Simulation summary

With GW (G0W0@HSE06), we obtain for Ga<sub>7</sub>P<sub>6</sub>Sb [Cm] a theoretical VBM–CBM gap of 1.73 eV.

Calculations on lanthanum pyrosilicate [C2/m] with HSE12 yield a theoretical VBM–CBM gap of 6.75 eV.

With DD-RSH-CAM, we obtain for GaTaO4 [Cmmm] a theoretical VBM–CBM gap of 4.78 eV. Experiment gives GaTaO4 (P2/c) a band gap of 4.61 eV (powder, diffuse reflectance).

With r2SCAN+rVV10, we obtain for Fe<sub>2</sub>MnSiGe [P2/m] a theoretical VBM–CBM gap of 0.00 eV.

Calculations on VWCd<sub>2</sub>N<sub>4</sub> [P-6m2] with AM05 yield a theoretical VBM–CBM gap of 0.00 eV.

With r2SCAN, we obtain for PtPdCo<sub>6</sub>Ti<sub>8</sub> [P2/m] a theoretical VBM–CBM gap of 0.00 eV.

Calculations on ordered AlAs<sub>0.75</sub>Sb<sub>0.25</sub> [R3m] (+2% strain along [0001], no Poisson relaxation) with LDA yield a theoretical VBM–CBM gap of 0.53 eV.

With PBEsol+D3, we obtain for elemental nitrogen [P-1] (ε_[010] = -1.5%, uniaxial) a theoretical VBM–CBM gap of 6.60 eV. Measurements on N2 (Pa-3) find an optical gap of 8.5 eV (film, 6 K, VUV absorption).

Calculations on MgLa2SiO6 [R-3] (-2.4% biaxial strain in the (0001) plane) with HSE06 yield a theoretical VBM–CBM gap of 5.32 eV.

With r2SCAN, we obtain for VTlF<sub>8</sub> [Amm2] (ε_[001] = +2%, uniaxial) a theoretical VBM–CBM gap of 2.04 eV.

With LDA, we obtain for VNbY<sub>2</sub>O<sub>8</sub> [I-4m2] a theoretical VBM–CBM gap of 3.36 eV.

With PBEsol, we obtain for thortveitite-type scandium digermanate a theoretical VBM–CBM gap of 4.32 eV.

Calculations on C4H12I4N2 [P-1] with M06-2X yield a theoretical VBM–CBM gap of 5.10 eV.

Calculations on Ru<sub>2</sub>CeKO<sub>6</sub> [P4/mmm] with LAK yield a theoretical VBM–CBM gap of 0.00 eV.

Calculations on HgCd<sub>4</sub>SeTe<sub>4</sub> [I4mm] with r2SCAN yield a theoretical VBM–CBM gap of 0.00 eV.

With N12, we obtain for Pd<sub>3</sub>Hf<sub>2</sub>Si<sub>4</sub> [P-3m1] a theoretical VBM–CBM gap of 0.00 eV.